GeSc<sub>3</sub>SbSe<sub>7</sub> (P3m1) | rVV10 | calculated density 4.806 g cm⁻³ | mean nearest-neighbor separation 2.739 angstrom | unit cell dimension a 3.969 angstrom | unit-cell edge length c 22.34 angstrom | average of the 6 shortest interatomic distances from the Sc site 2.768 angstrom
ordered Sn<sub>0.375</sub>Si<sub>0.125</sub>Ge<sub>0.5</sub> (P3m1) | DFT (r2SCAN) | enthalpy of formation 0.1 eV/atom
Ti5SnN6 (C2/m), +3% biaxial strain in the (001) plane | DFT-LDA | computed bandgap 0.0 eV
HfZrO4 (Pc), -1.6% biaxial strain in the (001) plane | DFT (r2SCAN) | computed minimum vertical band gap 4.736 eV
Zn2SSe (P-4m2) | Stillinger-Weber (force field) | volume 21 Å^3/atom
BaSrNb2O6 (P4/mmm) | MACE-MPA-0 (machine-learned potential) | volume 14 Å^3/atom
NbMoS<sub>3</sub> (P2<sub>1</sub>/m) | DFT (PBE) | volume 17 Å^3/atom
SnGe<sub>2</sub>Sb<sub>2</sub>S<sub>6</sub> (R3m) | rSCAN (remark: doubtful: it includes the strain energy of another functional's geometry) | enthalpy of formation -0.2 eV/atom
MnS (R-3m) | DFT (PBE) | volume 17 Å^3/atom [expt.: MnS (F-43m): volume = 21.95 Å³/atom (diffraction)]
Mg4SeTe3 (P3m1), -0.75% biaxial strain in the (0001) plane | DFT (PBE) | ε<sub>s</sub> 8
CrNbC<sub>2</sub> (R-3m) | DFT (PBE) | net magnetic moment μ 0.4 μB/atom
CdZn<sub>2</sub>S<sub>3</sub> (P3m1), -1.2% uniaxial strain parallel to [1-100] | revPBE+D3(BJ) | harmonic mean of the directional hole effective masses 0.532 m_0